Task: estimate the r2SCAN+D3 result for SrFe2As2 in I4/mmm (remark: without LO-TO splitting).
Answer: top optical phonon 264 cm⁻¹
As measured, it has a highest zone-centre phonon of 264 cm⁻¹ (tetragonal ThCr2Si2 type, 300 K, polarized Raman scattering).

Q: What does BEEF-vdW give for Cu3PS4 in Pmn21?
A: The energy of formation is -0.27 eV per atom.

Task: estimate the DFT-HSE06 result for calcite-type FeBO₃ (remark: in its own antiferromagnetic order).
Answer: net moment 0.00 μB per atom

Q: What does PBE0 give for titanite-type CaSi₂O₅?
A: The isotropic shear modulus is 83.7 GPa, the isotropic Young's modulus is 217 GPa, the isotropic Poisson's ratio is 0.299, the elastic constant C11 is 270 GPa, the elastic constant C12 is 92.6 GPa and the elastic constant C13 is 94.9 GPa.

Task: estimate the DD-r2SCANH with spin-orbit coupling result for rock salt RbI (lattice parameters and atomic positions from r2SCAN+rVV10).
Answer: calculated least direct gap 6.24 eV
When it is measured, the band gap is 6.1 eV (rocksalt).

Q: What does RPBE give for gamma-Ge₃N₄ in Fd-3m?
A: The lattice constant a is 8.367 Å.
In experiments on it, a = 8.213 Å (γ, spinel).

Task: estimate the DFT-PBE result for CuN3 in I41/a.
Answer: energy of formation 0.59 eV per atom
In the lab, it shows a formation enthalpy of 281 kJ/mol, or 0.728 eV/atom.

Task: estimate the DFT (LDA) result for trirutile MgTa₂O₆ (remark: of the electrons alone, at long wavelengths).
Answer: refractive index 2.27 and birefringence 0.105
In experiments on it, the refractive index is 2.18 (along c, direct focusing in a polarizing microscope).